Relaxed structures from a DFT study of vanadium (V, which isn't a vacancy) on Li's site in LiTaO3 (R3c)

They can include metastable forms and reference structures, such as a clean host or a free molecule. Learned potentials proposed many of the starting structures, and made any amorphous part.

A periodic cell (Li37O114Ta38V, charge -2), relaxed in r2SCAN with forces of up to 0.10 eV/Å left:
190
Lattice="7.706 10.3812 4.6005 12.8434 -1.483 -4.6005 -5.1374 11.8642 -4.6005" pbc="T T T"
V 7.713 10.368 -8.726
O 8.574 8.971 -7.392
O 6.06 10.351 -7.393
O 8.503 11.817 -7.398
Li 5.079 8.822 -6.793
Li 10.38 8.878 -6.79
Li 7.676 13.436 -6.797
Ta 10.228 5.942 -6.199
Ta 2.605 10.411 -6.199
Ta 10.288 14.783 -6.2
Ta 7.71 10.376 -6.134
O 12.21 2.983 -5.217
O 9.277 4.598 -5.205
O 6.793 5.726 -5.207
O 11.929 5.707 -5.225
O 4.498 7.458 -5.219
O 9.659 7.466 -5.172
O 1.554 9.061 -5.225
O 11.846 9.062 -5.218
O 4.212 10.148 -5.176
O -0.948 10.176 -5.218
O 1.922 11.916 -5.215
O 12.199 11.917 -5.213
O 4.134 13.498 -5.213
O 9.257 13.524 -5.175
O 6.783 14.62 -5.219
O 11.932 14.623 -5.214
O 9.643 16.369 -5.225
O 11.861 17.974 -5.218
O 6.726 9.013 -5.129
O 9.382 10.211 -5.125
O 7.019 11.912 -5.129
Li 10.281 2.933 -4.562
Li 2.575 7.435 -4.572
Li 12.823 7.404 -4.572
Li -0.024 11.872 -4.565
Li 7.726 16.294 -4.571
Li 12.871 16.327 -4.562
Li 7.729 7.398 -4.54
Li 5.119 11.851 -4.543
Li 10.28 11.886 -4.541
Ta 10.412 -0.094 -3.904
Ta 7.704 4.434 -3.875
Ta 12.834 4.465 -3.901
Ta 0.02 8.896 -3.899
Ta 5.17 8.889 -3.869
Ta 10.266 8.926 -3.868
Ta -2.711 13.271 -3.902
Ta 7.688 13.32 -3.869
Ta 12.856 13.347 -3.873
Ta 2.564 13.354 -3.873
Ta 10.268 17.776 -3.899
Ta 15.427 17.969 -3.904
O 8.658 -0.268 -2.893
O 5.781 1.517 -2.898
O 10.935 1.487 -2.913
O 3.585 3.125 -2.928
O 8.712 3.105 -2.919
O 13.835 3.155 -2.904
O 6.07 4.234 -2.912
O 11.192 4.223 -2.926
O 3.227 5.975 -2.917
O 8.354 5.974 -2.914
O 13.487 5.99 -2.927
O 6.131 7.543 -2.879
O 1.018 7.569 -2.928
O 11.288 7.582 -2.902
O -1.609 8.684 -2.902
O 3.496 8.678 -2.904
O 8.636 8.685 -2.887
O 13.762 8.702 -2.917
O 0.636 10.441 -2.927
O 5.777 10.424 -2.89
O 10.954 10.433 -2.879
O 16.05 10.436 -2.929
O -1.604 12.028 -2.911
O 3.569 12.021 -2.914
O 8.713 12.029 -2.887
O 13.847 12.033 -2.911
O 0.908 13.148 -2.919
O 11.199 13.143 -2.914
O 16.343 13.143 -2.9
O 6.039 13.162 -2.881
O -1.987 14.879 -2.89
O 3.207 14.872 -2.914
O 8.34 14.878 -2.903
O 13.507 14.887 -2.921
O 0.996 16.478 -2.899
O 6.133 16.46 -2.916
O 11.298 16.474 -2.926
O 16.455 16.527 -2.887
O 3.487 17.575 -2.93
O 8.62 17.579 -2.926
O 13.797 17.622 -2.91
O 10.9 19.297 -2.905
Li 7.732 1.442 -2.285
Li -0.004 5.946 -2.258
Li 10.281 5.924 -2.278
Li 15.401 5.915 -2.258
Li 2.564 10.374 -2.278
Li 7.708 10.378 -2.257
Li -0.043 14.826 -2.284
Li 10.278 14.835 -2.277
Li 15.435 14.868 -2.329
Li 7.723 19.273 -2.258
Li 5.141 5.904 -2.244
Li 12.865 10.392 -2.242
Li 5.116 14.836 -2.243
Ta 10.278 2.935 -1.595
Ta 0.049 2.974 -1.605
Ta 2.573 7.418 -1.583
Ta 7.704 7.4 -1.57
Ta 12.84 7.412 -1.582
Ta 17.946 7.447 -1.608
Ta -0.02 11.876 -1.595
Ta 5.132 11.87 -1.571
Ta 10.289 11.863 -1.57
Ta 7.712 16.305 -1.582
Ta 12.873 16.327 -1.595
Ta 5.123 20.711 -1.605
Ta 5.122 2.936 -1.549
Ta 15.447 11.859 -1.548
Ta 2.555 16.344 -1.547
O 1.865 0.007 -0.665
O 1.705 2.779 -0.655
O 17.29 8.982 -0.658
O 19.621 10.494 -0.663
O 4.129 19.371 -0.657
O 1.645 20.633 -0.668
O 4.12 1.646 -0.602
O 6.788 2.761 -0.608
O 4.498 4.499 -0.615
O 9.636 4.48 -0.629
O 1.575 6.082 -0.623
O 6.716 6.078 -0.595
O 11.848 6.078 -0.62
O 4.218 7.206 -0.616
O 9.359 7.193 -0.618
O 14.496 7.216 -0.623
O 1.914 8.946 -0.623
O 7.063 8.941 -0.62
O 12.201 8.944 -0.615
O 4.125 10.541 -0.618
O 9.276 10.538 -0.618
O 14.406 10.54 -0.613
O 17.069 11.638 -0.606
O 1.637 11.661 -0.628
O 6.787 11.656 -0.62
O 11.929 11.67 -0.596
O 4.482 13.39 -0.598
O 9.642 13.402 -0.618
O 14.765 13.388 -0.604
O 1.572 14.988 -0.606
O 6.705 14.988 -0.613
O 11.854 15 -0.627
O 4.218 16.099 -0.611
O 9.363 16.113 -0.621
O 7.054 17.839 -0.623
O 1.939 17.857 -0.605
Li 5.133 8.898 0.024
Li 10.277 8.886 0.027
Li 7.716 13.347 0.026
Li 2.582 4.43 0.066
Li 7.712 4.435 0.056
Li 15.422 8.913 0.066
Li 2.562 13.349 0.058
Li 12.852 13.353 0.057
Li 5.118 17.79 0.069
Ta 5.132 5.932 0.731
Ta 10.275 5.905 0.71
Ta 2.55 10.393 0.709
Ta 7.706 10.378 0.719
Ta 12.845 10.371 0.732
Ta 5.146 14.831 0.731
Ta 10.3 14.836 0.709
O 3.492 5.731 1.685
O 10.929 7.445 1.663
O 5.775 7.475 1.674
O 8.696 9.03 1.657
O 3.554 9.053 1.663
O 13.841 9.053 1.686
O 6.043 10.196 1.652
O 11.188 10.158 1.675
O 8.38 11.91 1.654
O 6.157 13.501 1.678
O 8.637 14.634 1.665
O 5.788 16.353 1.686
Li 7.697 7.382 2.335
Li 5.119 11.885 2.336
Li 10.308 11.866 2.333

A periodic cell (Li15O48Ta16V, atomic moments summing to 1.8 μB), relaxed in r2SCAN with forces of up to 0.26 eV/Å left:
80
Lattice="5.1374 -8.8982 0 -5.1374 -8.8982 0 -5.1374 -2.9661 -9.201" pbc="T T T"
Li -2.544 -16.293 -9.151
Li -5.16 -11.832 -9.153
Li -2.576 -7.432 -9.144
Ta -5.145 -14.826 -8.488
Ta -2.549 -10.404 -8.456
Ta -5.128 -5.884 -8.453
Ta -7.752 -10.376 -8.449
O -4.133 -16.139 -7.496
O -6.784 -15.031 -7.494
O -1.648 -15.009 -7.522
O -4.507 -13.297 -7.493
O -6.721 -11.697 -7.521
O -4.225 -10.579 -7.506
O -7.063 -8.833 -7.513
O -1.924 -8.847 -7.52
O -4.136 -7.236 -7.508
O -4.206 -19.424 -7.431
O -1.619 -11.704 -7.425
O -4.46 -4.421 -7.437
Li -5.138 -8.882 -7.01
Li -2.581 -13.355 -6.846
Li -0.019 -8.874 -6.841
Li -2.553 -4.439 -6.84
Ta -2.587 -16.305 -6.184
Ta -5.133 -11.868 -6.188
Ta -0.001 -11.858 -6.206
Ta -2.56 -7.398 -6.184
O -3.552 -17.609 -5.18
O -3.217 -14.754 -5.221
O -6.159 -13.19 -5.215
O -1.01 -13.16 -5.188
O -3.517 -12.049 -5.179
O -5.839 -10.357 -5.213
O -0.626 -10.319 -5.195
O -3.518 -8.761 -5.209
O -6.058 -7.552 -5.219
O -0.908 -7.61 -5.213
O -3.215 -5.896 -5.186
O -3.506 -3.17 -5.185
Li -0.002 -14.757 -4.594
Li -2.512 -10.397 -4.6
Li 2.519 -10.399 -4.585
Li -0.003 -5.918 -4.538
Ta -5.143 -8.893 -4.049
Ta -2.57 -13.352 -3.878
Ta -0.022 -8.883 -3.875
Ta -2.56 -4.427 -3.883
O -1.563 -14.665 -2.904
O -4.207 -13.556 -2.897
O 0.92 -13.532 -2.91
O -1.921 -11.807 -2.915
O 0.992 -10.209 -2.905
O -1.659 -9.097 -2.903
O 0.624 -7.354 -2.901
O -1.564 -5.738 -2.892
O -1.928 -2.893 -2.905
O -1.657 -17.941 -2.831
O -4.18 -10.236 -2.827
O -4.454 -7.375 -2.834
Li 0 -11.851 -2.296
Li 2.509 -7.35 -2.256
Li -0.022 -3.019 -2.276
Li -2.503 -7.391 -2.229
Ta 0.035 -14.79 -1.601
Ta -2.562 -10.422 -1.594
Ta 2.523 -10.357 -1.593
Ta -0.006 -5.924 -1.55
V -5.144 -8.874 -1.536
O -1.005 -16.179 -0.611
O -0.656 -13.29 -0.591
O -3.543 -11.703 -0.573
O 1.57 -11.698 -0.59
O -0.924 -10.568 -0.591
O 1.896 -8.855 -0.578
O -3.244 -8.814 -0.635
O -1.029 -7.237 -0.605
O -3.499 -6.099 -0.575
O 1.644 -6.145 -0.6
O -0.63 -4.369 -0.607
O -0.894 -1.648 -0.619

A periodic cell (Li15O48Ta16V, charge +3, atomic moments summing to 0.9 μB), relaxed in r2SCAN with forces of up to 0.19 eV/Å left:
80
Lattice="5.1374 -8.8982 0 -5.1374 -8.8982 0 -5.1374 -2.9661 -9.201" pbc="T T T"
Li -7.663 -16.281 -9.175
Li -5.137 -11.91 -9.169
V -5.088 -3.017 -8.989
Ta -5.137 -14.836 -8.465
Ta -7.611 -10.322 -8.475
Ta -2.631 -10.313 -8.51
Ta -5.167 -6.049 -8.499
O -4.24 -19.541 -7.592
O -1.439 -11.697 -7.634
O -4.539 -4.342 -7.615
O -4.121 -16.16 -7.519
O -6.79 -15.047 -7.52
O -1.656 -15.036 -7.514
O -4.495 -13.301 -7.518
O -6.697 -11.704 -7.528
O -4.181 -10.597 -7.495
O -7.043 -8.858 -7.486
O -1.923 -8.845 -7.522
O -4.147 -7.251 -7.496
Li -5.14 -17.79 -6.936
Li -7.694 -13.356 -6.921
Li -2.568 -13.34 -6.943
Li -5.119 -8.906 -6.757
Ta -2.588 -16.315 -6.158
Ta -5.128 -11.886 -6.165
Ta -2.56 -7.401 -6.162
Ta 0.005 -11.855 -6.059
O -3.6 -17.64 -5.214
O -3.233 -14.79 -5.194
O -6.137 -13.183 -5.192
O -0.982 -13.212 -5.209
O -3.471 -12.09 -5.214
O -5.76 -10.335 -5.238
O -0.691 -10.338 -5.197
O -3.582 -8.719 -5.226
O -6.076 -7.63 -5.215
O -0.928 -7.616 -5.185
O -3.203 -5.855 -5.226
O -3.475 -3.133 -5.192
Li -2.635 -10.37 -4.633
Li -7.666 -10.331 -4.602
Li -5.109 -5.978 -4.591
Li -0.017 -5.926 -4.608
Ta -2.586 -13.407 -3.897
Ta -5.142 -8.901 -3.88
Ta -0.035 -8.873 -3.876
Ta -2.544 -4.437 -3.871
O -1.659 -18.017 -2.939
O -1.571 -14.681 -2.888
O -4.212 -13.555 -2.9
O 0.94 -13.565 -2.893
O -1.906 -11.847 -2.905
O -4.116 -10.226 -2.938
O 0.98 -10.215 -2.902
O -1.656 -9.081 -2.857
O -4.494 -7.365 -2.936
O 0.644 -7.369 -2.899
O -1.55 -5.77 -2.908
O -1.912 -2.925 -2.874
Li -5.121 -11.859 -2.364
Li -2.589 -7.38 -2.358
Li -2.561 -16.337 -2.344
Li 0.021 -11.891 -2.241
Ta -2.538 -10.503 -1.667
Ta 0.035 -14.815 -1.609
Ta 2.491 -10.355 -1.63
Ta -0.001 -5.941 -1.618
O -0.895 -16.291 -0.595
O -0.624 -13.324 -0.613
O -3.602 -11.703 -0.624
O 1.564 -11.679 -0.61
O -0.962 -10.593 -0.597
O -3.462 -8.904 -0.558
O 1.926 -8.833 -0.621
O -1.011 -7.279 -0.626
O -3.472 -6.173 -0.623
O 1.668 -6.124 -0.622
O -0.673 -4.394 -0.631
O -0.888 -1.516 -0.569
Li 2.512 -13.324 0

A periodic cell (Li15O48Ta16V, charge +3, net moment 1 μB), relaxed in HSE06 with forces of up to 0.21 eV/Å left:
80
Lattice="5.1374 -8.8982 0 -5.1374 -8.8982 0 -5.1374 -2.9661 -9.201" pbc="T T T"
Li -7.662 -16.294 -9.18
Li -2.615 -16.29 -9.183
V 0.015 -11.798 -8.981
Ta -5.137 -14.828 -8.462
Ta -7.597 -10.355 -8.499
Ta -2.664 -10.333 -8.47
Ta -5.171 -6.013 -8.513
O -4.244 -19.572 -7.622
O -1.495 -11.69 -7.595
O -4.575 -4.288 -7.641
O -4.119 -16.135 -7.516
O -6.771 -15.049 -7.513
O -1.641 -15.049 -7.517
O -4.508 -13.288 -7.522
O -6.695 -11.695 -7.511
O -4.204 -10.582 -7.482
O -7.08 -8.873 -7.498
O -1.941 -8.848 -7.533
O -4.142 -7.197 -7.495
Li -7.71 -13.349 -6.956
Li -5.137 -17.78 -6.934
Li -2.574 -13.355 -6.946
Li -5.14 -8.877 -6.769
Ta -2.59 -16.316 -6.161
Ta -5.126 -11.887 -6.154
Ta -2.558 -7.399 -6.164
Ta -0.011 -11.871 -6.062
O -3.604 -17.629 -5.22
O -3.197 -14.792 -5.185
O -6.129 -13.185 -5.185
O -0.978 -13.211 -5.187
O -3.484 -12.105 -5.208
O -5.748 -10.346 -5.221
O -0.665 -10.344 -5.195
O -3.585 -8.706 -5.233
O -6.081 -7.649 -5.227
O -0.939 -7.631 -5.189
O -3.188 -5.86 -5.215
O -3.49 -3.155 -5.205
Li -5.132 -14.849 -4.621
Li -2.629 -10.373 -4.612
Li -7.677 -10.335 -4.604
Li -5.11 -5.999 -4.646
Ta -2.577 -13.394 -3.868
Ta -5.139 -8.901 -3.879
Ta -0.027 -8.881 -3.87
Ta -2.511 -4.436 -3.891
O -1.643 -18.013 -2.936
O -1.576 -14.675 -2.853
O -4.207 -13.564 -2.895
O 0.948 -13.54 -2.892
O -1.937 -11.837 -2.899
O -4.112 -10.207 -2.937
O 1.01 -10.182 -2.888
O -1.636 -9.102 -2.867
O -4.509 -7.352 -2.941
O 0.62 -7.357 -2.908
O -1.561 -5.751 -2.893
O -1.926 -2.92 -2.888
Li -2.589 -16.348 -2.371
Li -5.121 -11.842 -2.356
Li -2.582 -7.406 -2.375
Li 0.011 -11.831 -2.25
Ta 0.091 -14.753 -1.658
Ta -2.564 -10.463 -1.623
Ta 2.538 -10.355 -1.605
Ta 0.011 -5.933 -1.617
O -0.603 -13.338 -0.599
O -3.589 -11.703 -0.617
O 1.577 -11.656 -0.607
O -0.958 -10.611 -0.608
O -3.394 -8.909 -0.564
O 1.959 -8.817 -0.625
O -1 -7.27 -0.624
O -3.479 -6.172 -0.625
O 1.662 -6.15 -0.619
O -0.649 -4.39 -0.624
O -0.862 -1.522 -0.588
O -0.821 -16.352 -0.54
Li 0.008 -8.963 -0.012

A periodic cell (Li15O48Ta16V, charge +2, net moment 2 μB), relaxed in HSE06 with forces of up to 0.22 eV/Å left:
80
Lattice="5.1374 -8.8982 0 -5.1374 -8.8982 0 -5.1374 -2.9661 -9.201" pbc="T T T"
Li -7.674 -16.285 -9.174
Li -2.613 -16.3 -9.188
Li -5.121 -11.907 -9.187
V 0.03 -11.857 -9.006
Ta -5.135 -14.828 -8.469
Ta -7.627 -10.352 -8.489
Ta -2.628 -10.328 -8.494
Ta -5.165 -6.015 -8.506
O -4.231 -19.535 -7.592
O -1.488 -11.696 -7.608
O -4.545 -4.32 -7.624
O -4.12 -16.136 -7.519
O -6.772 -15.05 -7.518
O -1.637 -15.045 -7.516
O -4.506 -13.294 -7.522
O -6.693 -11.687 -7.514
O -4.186 -10.598 -7.499
O -7.068 -8.859 -7.505
O -1.941 -8.844 -7.524
O -4.137 -7.22 -7.502
Li -5.134 -17.784 -6.918
Li -7.703 -13.353 -6.914
Li -2.571 -13.345 -6.921
Li -5.128 -8.895 -6.793
Ta -2.581 -16.315 -6.164
Ta -5.131 -11.881 -6.163
Ta -2.558 -7.404 -6.166
Ta -0.002 -11.862 -6.08
O -3.595 -17.626 -5.224
O -3.2 -14.786 -5.2
O -6.138 -13.177 -5.2
O -0.986 -13.195 -5.205
O -3.487 -12.095 -5.215
O -5.75 -10.337 -5.228
O -0.663 -10.339 -5.208
O -3.581 -8.708 -5.228
O -6.08 -7.637 -5.219
O -0.933 -7.627 -5.2
O -3.192 -5.863 -5.228
O -3.494 -3.157 -5.205
Li -5.14 -14.833 -4.619
Li -2.617 -10.374 -4.591
Li -7.678 -10.348 -4.583
Li -5.114 -5.973 -4.587
Ta -2.58 -13.378 -3.874
Ta -5.138 -8.9 -3.881
Ta -0.018 -8.886 -3.872
Ta -2.547 -4.448 -3.874
O -1.639 -18.019 -2.933
O -1.571 -14.66 -2.884
O -4.209 -13.558 -2.902
O 0.944 -13.564 -2.906
O -1.935 -11.828 -2.912
O -4.118 -10.202 -2.93
O 1 -10.198 -2.911
O -1.634 -9.1 -2.884
O -4.513 -7.364 -2.929
O 0.634 -7.365 -2.909
O -1.56 -5.761 -2.902
O -1.935 -2.924 -2.903
Li -2.563 -16.34 -2.326
Li 0.013 -11.867 -2.262
Li -5.132 -11.839 -2.331
Li -2.592 -7.411 -2.326
Ta 0.035 -14.802 -1.603
Ta -2.552 -10.443 -1.612
Ta 2.535 -10.369 -1.604
Ta 0.004 -5.942 -1.613
O -0.916 -16.216 -0.58
O -0.614 -13.313 -0.613
O -3.585 -11.694 -0.62
O 1.564 -11.673 -0.617
O -0.945 -10.601 -0.609
O -3.305 -8.892 -0.588
O 1.953 -8.834 -0.63
O -0.996 -7.26 -0.617
O -3.485 -6.162 -0.623
O 1.652 -6.138 -0.62
O -0.644 -4.405 -0.617
O -0.905 -1.617 -0.614

A periodic cell (Li15O48Ta16V, charge +1, net moment 3 μB), relaxed in HSE06 with forces of up to 0.11 eV/Å left:
80
Lattice="5.1374 -8.8982 0 -5.1374 -8.8982 0 -5.1374 -2.9661 -9.201" pbc="T T T"
Li -7.685 -16.297 -9.185
Li -2.588 -16.307 -9.186
Li -5.127 -11.888 -9.187
V 0.005 -11.863 -8.959
Ta -5.138 -14.831 -8.481
Ta -7.658 -10.362 -8.493
Ta -2.612 -10.351 -8.492
Ta -5.143 -5.986 -8.493
O -4.215 -19.494 -7.543
O -4.122 -16.131 -7.519
O -6.771 -15.055 -7.524
O -1.628 -15.042 -7.515
O -4.514 -13.294 -7.527
O -6.705 -11.684 -7.511
O -1.554 -11.699 -7.541
O -4.208 -10.594 -7.514
O -1.935 -8.857 -7.519
O -7.069 -8.848 -7.517
O -4.129 -7.245 -7.511
O -4.497 -4.393 -7.545
Li -5.132 -17.779 -6.897
Li -2.583 -13.354 -6.896
Li -2.556 -4.461 -6.893
Li -5.136 -8.899 -6.827
Ta -2.57 -16.314 -6.176
Ta -5.135 -11.872 -6.174
Ta -2.563 -7.416 -6.175
Ta 0.001 -11.866 -6.109
O -3.582 -17.62 -5.223
O -3.194 -14.779 -5.218
O -6.143 -13.175 -5.213
O -0.986 -13.187 -5.201
O -3.496 -12.088 -5.221
O -5.755 -10.335 -5.225
O -0.646 -10.343 -5.205
O -3.574 -8.717 -5.22
O -6.073 -7.635 -5.219
O -0.927 -7.632 -5.212
O -3.187 -5.877 -5.228
O -3.495 -3.159 -5.201
Li -5.133 -14.831 -4.611
Li -7.686 -10.356 -4.586
Li -2.596 -10.382 -4.587
Li -5.118 -5.958 -4.588
Ta -2.575 -13.362 -3.879
Ta -5.137 -8.899 -3.878
Ta -0.008 -8.888 -3.878
Ta -2.557 -4.449 -3.877
O -1.638 -18.018 -2.93
O -1.571 -14.654 -2.903
O -4.208 -13.559 -2.912
O 0.937 -13.56 -2.921
O -1.937 -11.821 -2.923
O -4.123 -10.204 -2.925
O 1.004 -10.202 -2.917
O -1.63 -9.105 -2.906
O -4.509 -7.362 -2.932
O 0.638 -7.367 -2.915
O -1.564 -5.761 -2.909
O -1.931 -2.926 -2.911
Li -2.565 -16.326 -2.314
Li -5.127 -11.855 -2.316
Li 0.001 -11.866 -2.279
Li -2.581 -7.413 -2.314
Ta 0.02 -14.813 -1.598
Ta -2.557 -10.411 -1.601
Ta 2.543 -10.38 -1.599
Ta 0.001 -5.935 -1.599
O -0.988 -16.144 -0.619
O -0.618 -13.301 -0.625
O -3.58 -11.692 -0.624
O 1.564 -11.683 -0.62
O -0.935 -10.601 -0.619
O -3.208 -8.861 -0.621
O 1.947 -8.842 -0.629
O -0.992 -7.246 -0.613
O -3.492 -6.152 -0.624
O 1.636 -6.136 -0.611
O -0.635 -4.41 -0.616
O -0.933 -1.681 -0.616

A periodic cell (Li15O48Ta16V, net moment 2 μB), relaxed in HSE06 with forces of up to 0.15 eV/Å left:
80
Lattice="5.1374 -8.8982 0 -5.1374 -8.8982 0 -5.1374 -2.9661 -9.201" pbc="T T T"
Li -7.703 -16.306 -9.192
Li -5.134 -11.865 -9.193
Li -7.701 -7.425 -9.186
V 0.018 -11.866 -8.836
Ta -5.138 -14.83 -8.487
Ta -7.68 -10.371 -8.504
Ta -2.605 -10.359 -8.5
Ta -5.137 -5.97 -8.502
O -4.194 -19.423 -7.501
O -4.125 -16.127 -7.523
O -6.77 -15.054 -7.529
O -1.627 -15.029 -7.518
O -4.516 -13.294 -7.533
O -6.715 -11.683 -7.514
O -1.614 -11.711 -7.511
O -4.227 -10.59 -7.527
O -1.928 -8.867 -7.52
O -7.06 -8.826 -7.529
O -4.121 -7.268 -7.525
O -4.454 -4.457 -7.495
Li -2.591 -13.368 -6.86
Li -5.142 -8.902 -6.884
Li -0.001 -8.859 -6.861
Li -2.537 -4.465 -6.857
Ta -2.557 -16.324 -6.193
Ta -5.138 -11.864 -6.182
Ta 0.009 -11.859 -6.182
Ta -2.573 -7.421 -6.187
O -3.573 -17.612 -5.221
O -3.204 -14.785 -5.231
O -6.137 -13.179 -5.226
O -1.016 -13.193 -5.174
O -3.509 -12.08 -5.22
O -5.764 -10.331 -5.226
O -0.655 -10.318 -5.169
O -3.569 -8.724 -5.217
O -6.065 -7.625 -5.218
O -0.929 -7.622 -5.225
O -3.187 -5.888 -5.226
O -3.462 -3.17 -5.193
Li -2.563 -19.261 -4.593
Li -5.129 -14.832 -4.592
Li -2.58 -10.393 -4.585
Li -5.121 -5.935 -4.598
Ta -2.545 -13.374 -3.909
Ta -5.138 -8.898 -3.883
Ta -0.025 -8.912 -3.908
Ta -2.569 -4.424 -3.9
O -1.637 -18.015 -2.932
O -1.578 -14.673 -2.891
O -4.202 -13.565 -2.924
O 0.935 -13.568 -2.92
O -1.951 -11.821 -2.914
O -4.128 -10.205 -2.927
O 1.015 -10.198 -2.912
O -1.642 -9.095 -2.895
O -4.505 -7.364 -2.931
O 0.625 -7.377 -2.915
O -1.564 -5.749 -2.917
O -1.917 -2.926 -2.898
Li -5.11 -11.877 -2.314
Li -0.003 -11.864 -2.314
Li -2.572 -7.399 -2.307
Li 2.544 -7.436 -2.312
Ta 0.01 -14.819 -1.598
Ta -2.556 -10.407 -1.61
Ta 2.552 -10.383 -1.601
Ta 0.004 -5.932 -1.627
O -0.963 -16.168 -0.601
O -0.624 -13.305 -0.626
O -3.581 -11.687 -0.626
O 1.571 -11.685 -0.619
O -0.935 -10.597 -0.623
O -3.226 -8.862 -0.614
O 1.949 -8.843 -0.635
O -0.996 -7.232 -0.616
O -3.494 -6.146 -0.631
O 1.64 -6.145 -0.621
O -0.627 -4.412 -0.619
O -0.923 -1.655 -0.604

A periodic cell (Li15O48Ta16V, charge -2), relaxed in HSE06 with forces of up to 0.11 eV/Å left:
80
Lattice="5.1374 -8.8982 0 -5.1374 -8.8982 0 -5.1374 -2.9661 -9.201" pbc="T T T"
Li -5.132 -11.819 -9.151
Li -7.67 -7.435 -9.16
Li -2.602 -7.431 -9.171
V -0.016 -11.872 -8.808
Ta -5.138 -14.83 -8.474
Ta -7.745 -10.437 -8.516
Ta -2.505 -10.399 -8.518
Ta -5.156 -5.867 -8.523
O -4.13 -16.118 -7.506
O -6.761 -15.058 -7.512
O -1.633 -15.013 -7.507
O -4.52 -13.309 -7.51
O -6.732 -11.703 -7.502
O -4.246 -10.629 -7.5
O -1.899 -8.881 -7.505
O -7.11 -8.833 -7.469
O -4.097 -7.249 -7.477
O -4.308 -19.419 -7.439
O -1.585 -11.824 -7.416
O -4.377 -4.36 -7.431
Li -5.142 -8.905 -7.04
Li -2.603 -13.393 -6.815
Li -0.008 -8.847 -6.82
Li -2.514 -4.463 -6.819
Ta -2.52 -16.345 -6.212
Ta -5.119 -11.81 -6.204
Ta -2.622 -7.441 -6.214
Ta 0 -11.869 -6.131
O -3.568 -17.596 -5.19
O -3.2 -14.773 -5.219
O -6.149 -13.173 -5.226
O -3.515 -12.076 -5.197
O -5.791 -10.328 -5.198
O -3.564 -8.752 -5.194
O -6.05 -7.607 -5.191
O -0.927 -7.638 -5.218
O -3.177 -5.903 -5.201
O -0.981 -13.213 -5.13
O -0.661 -10.339 -5.133
O -3.472 -3.146 -5.141
Li -2.566 -10.407 -4.573
Li 2.549 -10.359 -4.58
Li -5.101 -5.925 -4.579
Li -0.003 -5.932 -4.565
Ta -2.579 -13.396 -3.895
Ta -5.138 -8.898 -3.877
Ta -0.027 -8.866 -3.906
Ta -2.529 -4.435 -3.902
O -1.645 -17.993 -2.927
O -1.579 -14.668 -2.884
O -4.214 -13.556 -2.904
O 0.94 -13.569 -2.928
O -1.952 -11.827 -2.919
O -4.143 -10.219 -2.922
O 1.007 -10.2 -2.923
O -1.639 -9.099 -2.888
O -4.483 -7.368 -2.931
O 0.634 -7.369 -2.899
O -1.56 -5.758 -2.905
O -1.922 -2.926 -2.89
Li -0.004 -11.866 -2.35
Li -2.53 -7.401 -2.272
Li 2.538 -7.395 -2.261
Li -0.005 -3.001 -2.263
Ta 0.038 -14.814 -1.602
Ta -2.566 -10.413 -1.61
Ta 2.534 -10.363 -1.608
Ta 0.005 -5.935 -1.554
O -0.938 -16.177 -0.671
O -3.265 -8.884 -0.66
O -0.932 -1.631 -0.67
O -0.62 -13.311 -0.617
O -3.579 -11.718 -0.62
O 1.571 -11.678 -0.609
O -0.946 -10.593 -0.605
O 1.905 -8.832 -0.63
O -0.996 -7.244 -0.598
O -3.473 -6.132 -0.618
O 1.64 -6.125 -0.604
O -0.641 -4.423 -0.591

A periodic cell (Li15O48Ta16V, charge +3, net moment 1 μB), relaxed in DD-RSH-CAM with forces of up to 0.25 eV/Å left:
80
Lattice="5.1374 -8.8982 0 -5.1374 -8.8982 0 -5.1374 -2.9661 -9.201" pbc="T T T"
Li -7.66 -16.293 -9.19
Li -2.617 -16.288 -9.191
V 0.011 -11.797 -8.977
Ta -5.137 -14.828 -8.466
Ta -7.592 -10.35 -8.5
Ta -2.667 -10.331 -8.471
Ta -5.17 -6.022 -8.511
O -4.236 -19.589 -7.627
O -1.485 -11.678 -7.598
O -4.593 -4.288 -7.645
O -4.111 -16.115 -7.511
O -6.759 -15.066 -7.509
O -1.632 -15.063 -7.517
O -4.529 -13.291 -7.518
O -6.687 -11.679 -7.51
O -4.186 -10.602 -7.476
O -7.106 -8.877 -7.492
O -1.959 -8.849 -7.532
O -4.132 -7.174 -7.489
Li -2.578 -13.36 -6.956
Li -7.703 -13.349 -6.967
Li -5.139 -17.774 -6.945
Li -5.141 -8.878 -6.775
Ta -2.589 -16.317 -6.16
Ta -5.126 -11.885 -6.153
Ta -2.56 -7.399 -6.163
Ta -0.01 -11.87 -6.058
O -3.613 -17.609 -5.214
O -3.179 -14.795 -5.179
O -6.136 -13.167 -5.179
O -0.984 -13.194 -5.183
O -3.495 -12.121 -5.202
O -5.731 -10.347 -5.219
O -0.647 -10.346 -5.192
O -3.592 -8.69 -5.232
O -6.089 -7.662 -5.227
O -0.95 -7.645 -5.185
O -3.168 -5.861 -5.209
O -3.5 -3.169 -5.201
Li -5.108 -6.001 -4.658
Li -5.131 -14.85 -4.634
Li -2.632 -10.374 -4.62
Li -7.676 -10.331 -4.612
Ta -2.574 -13.395 -3.864
Ta -5.14 -8.899 -3.887
Ta -0.03 -8.882 -3.866
Ta -2.51 -4.433 -3.886
O -1.633 -18.025 -2.935
O -1.568 -14.662 -2.85
O -4.198 -13.583 -2.89
O 0.96 -13.558 -2.886
O -1.961 -11.839 -2.895
O -4.107 -10.191 -2.935
O 1.017 -10.163 -2.886
O -1.629 -9.114 -2.865
O -4.524 -7.354 -2.942
O 0.6 -7.357 -2.904
O -1.549 -5.734 -2.89
O -1.94 -2.919 -2.883
Li -2.592 -16.348 -2.389
Li -5.118 -11.843 -2.37
Li -2.581 -7.404 -2.391
Li 0.01 -11.829 -2.257
Ta 0.095 -14.754 -1.657
Ta -2.564 -10.461 -1.621
Ta 2.534 -10.353 -1.606
Ta 0.01 -5.934 -1.614
O -0.584 -13.342 -0.595
O -3.599 -11.69 -0.618
O 1.571 -11.638 -0.602
O -0.971 -10.624 -0.603
O -3.384 -8.916 -0.555
O 1.972 -8.818 -0.625
O -1.01 -7.258 -0.621
O -3.484 -6.185 -0.627
O 1.655 -6.167 -0.617
O -0.632 -4.39 -0.622
O -0.873 -1.529 -0.578
O -0.82 -16.344 -0.535
Li 0.008 -8.967 -0.021
